* Ge1 Ni4 Si3 (#146), +1% equibiaxial strain in (0001): GGA-PBE atomic volume 12 Å^3/atom
* calcite (calcium carbonate): PW91 hole effective mass m$_{h}$* harmonically averaged over directions 2.720 m_e
* Au1 Ge2 Sb1 Te5 (#156): rev-vdW-DF2 heat of formation -0.1 eV atom⁻¹
* ZnAg3 (Cmmm): GGA-PBE (remark: doubtful) electronic DOS in a window of about ±0.2 eV centered on the Fermi energy 0.279 states/eV per atom
* Mo6SnS8 (R-3), +0.8% uniaxial strain along [0001]: GFN1-xTB (tight binding) electronic DOS in a window of about ±0.4 eV centered on the Fermi energy 0.600 states/eV per atom, E$_{strained}$ − E$_{unstrained}$ 0.603 meV atom⁻¹, uniaxial stress σ (positive in tension) 1.338 GPa
* Ge1 Se2 Sn1 (#8): GGA-PBE atomic volume 26 Å^3/atom
* M'-type yttrium tantalate, under uniaxial strain of +2% in the [010] direction, other dimensions fixed: GGA-PBE mean distance to the closest neighbouring atom 1.994 Å, shortest bond length from O to its first coordination sphere 1.890 Å, longest O bond length in the first coordination shell 2.010 Å
* fluorite-type niobium dihydride: GGA-PBE atomic volume 8 Å^3/atom; vs experimental value: volume = 7.92 Å³/atom (diffraction)
* Ba3Gd2Al5Sn (P-6m2): PBE+U atomic volume 29 Å^3/atom
* yttrium lutetium oxide YLuO$_{3}$ (#156), +2.4% equibiaxial strain in (0001): GGA-PBE lattice constant a 3.704 Å, c 5.684 Å, density 7.666 g/cm³, mean distance to the closest neighbouring atom 2.272 Å, shortest bond length from O to its first coordination sphere 2.191 Å, longest O bond length in the first coordination shell 2.591 Å
* Sr2ZnN2 (I4/mmm), +2% biaxial strain in the (001) plane, other dimensions held: GGA-PBEsol mean distance to the closest neighbouring atom 2.096 Å, shortest bond length from Zn to its first coordination sphere 1.825 Å, longest Zn bond length in the first coordination shell 1.825 Å
* Cl1 Sb1 Sn1 (#156), P = 2 GPa: PBE+D3(BJ) (remark: doubtful) electronic DOS in a window of about ±0.2 eV centered on the Fermi energy 0.265 states/eV per atom
* HfSi5N8 (I-4): DFT-LDA (remark: without LO-TO splitting) maximum zone-center phonon frequency (no LO-TO splitting) 974 1/cm
* yttrium scandium gallium nitride YSc$_{2}$GaN$_{4}$ (#139): revPBE atomic volume 12 Å^3/atom
* Hf1 S2 Se2 Zr1 (#156), +1.2% equibiaxial strain in (0001): PBE+D3(BJ) electron effective mass 0.56 m_e
* indium gallium selenide InGaSe$_{2}$ (#23): mBJ electron effective mass 0.46 m_e
* As (Pm-3m): RPBE+D3 Fermi-surface average of v$_{F}$ 16.60 10⁵ m/s
* hafnium tantalum niobium carbide HfTa$_{2}$NbC$_{4}$ (#8), -0.75% equibiaxial strain in (001): DFT-LDA electronic DOS in a window of about ±0.2 eV centered on the Fermi energy 0.308 states/eV per atom, E$_{strained}$ − E$_{unstrained}$ 2.847 meV atom⁻¹, average in-plane stress (tensile positive) -5.657 GPa
* S1 Se2 V2 (#164), P = 4 GPa: PBE+D3(BJ) atomic volume 17 Å^3/atom
* indium yttrium aluminum nitride In$_{2}$YAlN$_{4}$ (#1): PET-OMat-S+D3(BJ) (machine-learned potential) B$_{0}$ 135 GPa
* lead selenide, sheet: HSE06 hybrid DFT ionization potential 4.9 eV
* C2 Si1 W1 (#186), -3% equibiaxial strain in (11$\bar{2}$0): GGA-PBEsol calculated E$_{gap}$ 0.0 eV
* CsPbBrCl2 (P4/mmm), +0.75% uniaxial strain along [001]: PET-MAD-S 1.6 (machine-learned potential) E$_{strained}$ − E$_{unstrained}$ 0.300 meV atom⁻¹, uniaxial stress σ (positive in tension) 0.343 GPa
* zinc metaphosphate (#9), under uniaxial strain of +2% in the [100] direction, other dimensions fixed: HSE06@PBE calculated E$_{gap}$ 6.8 eV
* Al3 As2 Sb1 (#156): SevenNet-l3i5 (machine-learned potential) B$_{0}$ 58 GPa
* Ge1 O8 Si1 Sn2 (#5): HSE06@PBE calculated lowest direct band-gap energy E$_{dir}$ 4.365 eV
* HfTi2V2N5 (R3m), -1.6% biaxial strain in the (0001) plane: GGA-PBE atomic volume 10 Å^3/atom
* cubic nickel oxide, P = 20 GPa: GGA-PBEsol (remark: doubtful; without LO-TO splitting) maximum zone-center phonon frequency (no LO-TO splitting) 439 1/cm; vs experimental value: NiO (Fm-3m): highest zone-centre phonon = 399 cm⁻¹ (at room temperature, by infrared reflectivity, on a single crystal)
* cadmium zinc oxide CdZnO$_{2}$ (#160), +1% equibiaxial strain in (0001): GGA-PBE E$_{strained}$ − E$_{unstrained}$ 1.266 meV atom⁻¹, average in-plane stress (tensile positive) 1.494 GPa
* Ga-In-Bi compound Ga$_{2}$InBi$_{3}$ (#164): GGA-PBEsol heat of formation 0.1 eV atom⁻¹
* Ti-Ta-Ru compound TiTa$_{5}$Ru$_{6}$ (#10), -2% equibiaxial strain in (010): r2SCAN meta-GGA lattice constant a 5.301 Å, unit cell dimension b 4.452 Å, c 7.792 Å, density 14.15 g/cm³, mean distance to the closest neighbouring atom 2.600 Å, shortest bond length from Ru to its first coordination sphere 2.531 Å
* ScNbO4 (Pmn21): GGA-PBEsol heat of formation -3.1 eV atom⁻¹